Computed values

formula	space group	system	theory	atomic volume [Å^3/atom]	measured
Y2ZnCu	Fm-3m, No. 225	-	PET-OMAD-S (machine-learned potential)	21.0	-
zinc blende cadmium telluride	F-43m, No. 216	-	DFT-LDA	32.6	volume 34.01 Å³/atom (diffraction)
antifluorite sodium sulphide	Fm-3m, No. 225	-	PET-MAD-S 1.6 (machine-learned potential)	23.0	volume 23.39 Å³/atom (diffraction)
zinc-blende AlP	F-43m	-	DFT-LDA	20.2	-
ordered Sc0.5Ga0.5N	P3m1, No. 156	ε_biax = +1% in the (0001) plane	DFT (r2SCAN)	13.1	-
CdCl2	Pnnm	-	DFT (PBEsol)	24.4	CdCl2 (R-3m): volume 24.94 Å³/atom (diffraction)
C15 CaNi2	Fd-3m, No. 227	-	DFT (PBEsol)	14.7	-
γ-molybdenum monocarbide	P-6m2, No. 187	-	revPBE	10.5	-